compound; space group; case; theory; volume [Å³/atom]; experiment
Cu3AgIn; Cm; -; r2SCAN+D4; 14.4; -
AlB2-type yttrium disilicide; -; [11̄00] axis strained uniaxially by +2.4%; HISS; 18.6; unstrained YSi2 (P6/mmm): volume = 17.53 Å³/atom (diffraction)
orthorhombic Ta₅Pt; Cmmm, #65; -; HSE06 hybrid DFT; 17.4; -
hexagonal Ti₂AgNiAl₂; P6̄m2, #187; -; SevenNet-l3i5 (machine-learned potential); 15.3; -
CoInSi; P21/m; -; r2SCAN meta-GGA; 15.4; -
HfZrSi2O8; I-4; -; optPBE-vdW; 10.0; -
orthorhombic VWMoSi₆; Fmm2, #42; -; PET-MAD-S 1.6 (machine-learned potential); 13.0; -
monoclinic calcium pyroantimonate; C2/m, #12; -; Hartree-Fock; 16.3; Ca2Sb2O7 (Fd-3m): volume = 12.27 Å³/atom (diffraction)